Calculated properties

Ir<sub>8</sub>K<sub>24</sub>O<sub>33</sub> (No. 42)
functional: r2SCANh
remark: the magnetic order is undecided
maximum atomic magnetic moment μ<sub>max</sub>: 0.67 μB
magnetisation μ<sub>0M</sub>: 0.04 T
magnetic energy difference ΔE = E<sub>other</sub> − E<sub>FM</sub> (lowest-energy other order): 0.0 meV per magnetic atom

hexagonal-diamond germanium(10-11) (No. 194)
functional: r2SCAN
surface energy per unit area: 1.1 J m-2
lab value: Ge (Fd-3m): surface energy = 1.06 J/m² ({111} implied)

Zn15Co16TiS32 (P-4), neutral S vacancy, S-rich
functional: r2SCAN
E<sub>form</sub>: 3.9 eV

HgIn<sub>2</sub>Se<sub>4</sub> (mercury indium selenide) (No. 227)
functional: r2SCANh
calculated minimum direct band gap: 0.71 eV
mass per unit volume: 6.64 g/cm^3
decomposition energy ΔE<sub>d</sub> (compound minus competing phases): 24 meV per atom
lab value: HgIn2Se4 (I-4): band gap = 1.45 eV; HgIn2Se4 (defect chalcopyrite, I-4): density = 6.3 g/cm³

Ba<sub>6</sub>O<sub>18</sub>Sc<sub>2</sub>Te<sub>3</sub> (No. 71)
functional: r2SCAN
volume per atom: 14 Å³ per atom

BaCdO<sub>2</sub> (No. 152)
functional: r2SCAN+U
mass per unit volume: 5.97 g/cm^3
decomposition energy ΔE<sub>d</sub> (compound minus competing phases): 65 meV per atom

B<sub>5</sub>GeSi (No. 5)
functional: DD-RSH-CAM with spin-orbit coupling
calculated energy gap: 2.0 eV

O<sub>2</sub>STh<sub>2</sub>(01-15) (No. 164)
functional: r2SCAN
workfunction: 1.9 eV